DFT results

Formula & Space group & System & Method & Remark & Calculated band-gap energy [eV] & lab value \\
\hline
Ti3VGe4Si4 & Imm2 & - & revTPSS & - & 0.00 & - \\
27R-SiC & R3m & +4.5% uniaxial strain along [0001], other dimensions held & hybrid DFT (HSE06) & - & 2.72 & unstrained SiC (4H, P63mc): band gap 3.23 eV (300 K) \\
ZrTaSiGe & Pmmm & at 12 GPa & rev-vdW-DF2 & - & 0.00 & - \\
ScInN$_{2}$ & R-3m, rhombohedral & - & DFT (PBEsol) & - & 1.81 & - \\
perovskite cadmium metastannate & - & - & hybrid DFT (HSE06) & - & 2.50 & band gap 3.0 eV (powder) \\
HfTiSi$_{2}$ & P2$_{1}$/m, monoclinic & +2% axial strain along [010] at fixed cross-section & BLYP & - & 0.00 & - \\
CuC$_{5}$N$_{3}$H$_{4}$S & P2$_{1}$, monoclinic & at 4 GPa & hybrid DFT (HSE06) & - & 2.39 & - \\
Zr8O13 & R-3 & - & HSEsol & - & 1.22 & - \\
Ga$_{2}$AlB$_{3}$As$_{6}$ & Amm2, orthorhombic & - & r2SCAN+D3(BJ) & doubtful: the gap is so narrow that the bands may be crossed or inverted & 0.14 & - \\
ScInTe$_{2}$H$_{2}$ & Pmm2, orthorhombic & - & DFT (LDA) & - & 0.00 & - \\
Al$_{4}$Ge & R-3m, rhombohedral & - & hybrid DFT (HSE06) & - & 0.68 & - \\
tetragonal YOCl & P4/nmm & - & PBEsol0 & - & 7.02 & - \\
Sn$_{2}$SSe$_{3}$ & P3m1, trigonal & (0001) in-plane biaxial strain of -0.75% & HSE06@PBE & - & 1.15 & - \\
WMoS$_{4}$ & P-6m2, hexagonal & - & HSE06@PBE & - & 1.29 & WMoS4 (alloy, P63/mmc): band gap 1.4 eV (photoluminescence at ambient conditions) \\
Cd$_{5}$HgSe$_{6}$ & Cm, monoclinic & +1.2% axial strain in the [100] direction & DFT (PBE) & - & 0.33 & - \\
YPd$_{2}$Si$_{2}$ & I4/mmm, tetragonal & - & LDA+SOC & - & 0.00 & band gap 0 eV (a metal, no gap) \\
strontium nitride bromide & R-3m, rhombohedral & constrained to the Sr$_{2}$NCl lattice & HSE06@PBE & - & 2.96 & - \\
beta-lithium beryllium silicate & - & - & HSE06@PBE & - & 7.96 & - \\
layered perovskite Rb$_{2}$MgF$_{4}$ & - & - & HSE06@PBE & - & 8.72 & - \\
HfZrGe$_{2}$O$_{8}$ & I-4m2, tetragonal & (001) in-plane biaxial strain of -1.5% & PBE0@PBE & - & 7.00 & - \\
HfZr$_{2}$Se$_{6}$ & - & 2D form & DFT (PBE) & - & 0.55 & - \\
ScInGaN$_{3}$ & Imm2, orthorhombic & (001) in-plane biaxial strain of +1.2% & SCAN & - & 1.44 & - \\
Sr2BiNbO6 & Pmm2 & on the lattice of Ba2BiNbO6 & DFT (PBEsol) & - & 1.49 & - \\
AuAg$_{9}$In$_{2}$ & Cmmm, orthorhombic & (001) in-plane biaxial strain of +2.4% & optB88-vdW & - & 0.00 & - \\